Simulation summary

formula & space group & case & observed & theory & result \\
\hline
tetragonal Pt8V & I4/mmm & - & - & r2SCAN meta-GGA & volume per atom 15 Å³/atom \\
Th3NpO8 & I-43m & - & - & r2SCAN meta-GGA & ρ 10.25 g/cm^3; energy above the convex hull of competing phases 9 meV/atom; cohesive energy (E_coh) 7.80 eV/atom \\
tetragonal BiO4Sc & I41md & (100) slab & - & HSE06, as a correction to r²SCAN+rVV10 & ionisation energy calculated with HSE06 8.61 eV; hybrid-functional (HSE06) electron affinity at the most stable facet 7.22 eV \\
tetragonal B2Co2Sc & I4/mmm & - & - & r2SCAN meta-GGA & bulk modulus K 184 GPa \\
hexagonal As14Hf13Ta & P63 & - & - & r2SCAN meta-GGA & shear modulus G 74 GPa; E-modulus 189 GPa \\
Ta2HgC & P63/mmc & - & - & r²SCAN+rVV10 & ρ 15.65 g/cm^3; energy above the convex hull of competing phases 108 meV/atom; cohesive energy (E_coh) 6.71 eV/atom; D(E_F) 0.30 per eV per atom \\
monoclinic CSi & C2/c & - & CSi (3C, F-43m): formation enthalpy = -62.7 kJ/mol (298 K) & HSE06 hybrid DFT & ΔE_f -0.2 eV/atom \\
orthorhombic Gd2O7PbZr & Imma & - & - & r2SCAN meta-GGA & largest atom-resolved magnetic moment 6.88 Bohr magnetons; J_s 0.00 T; energy of the lowest non-ferromagnetic order relative to the ferromagnetic state -2 meV per magnetic atom \\
tetragonal In2NNi4Pt2 & P4/mmm & - & - & r2SCAN meta-GGA & ρ 12.27 g/cm^3; energy above the convex hull of competing phases 62 meV/atom; cohesive energy (E_coh) 4.61 eV/atom; D(E_F) 0.54 per eV per atom \\
tetragonal BNaS2 & I-42d & - & BNaS2 (R-3c): volume = 20.65 Å³/atom (diffraction) & r2SCAN meta-GGA & volume per atom 16 Å³/atom \\
rhombohedral B2MgO6Sn & R-3 & (11-26) slab & - & r2SCAN meta-GGA & surface formation energy 1.3 J/m^2 \\
triclinic AsGa2KMo2O12 & P-1 & treated as non-magnetic & - & r²SCAN+rVV10 & calculated minimum direct band gap 3.87 eV \\